We ran vdW-DF2 on rock salt LiBr (remark: without LO-TO splitting) and found that its maximum zone-center phonon frequency (no LO-TO splitting) is 109 cm^-1. Measurements on LiBr (Fm-3m) find a highest zone-centre phonon of 171 cm⁻¹ (film, 295 K, far-infrared transmission minimum).